| compound | symmetry | method | calculated electronic band gap [eV] | experimental value |
|---|---|---|---|---|
| alpha-PbO2-type tin dioxide | Pbcn | PBEsol0 | 3.65 | SnO2 (Pbcn): band gap 3.74 eV (film, optical transmission) |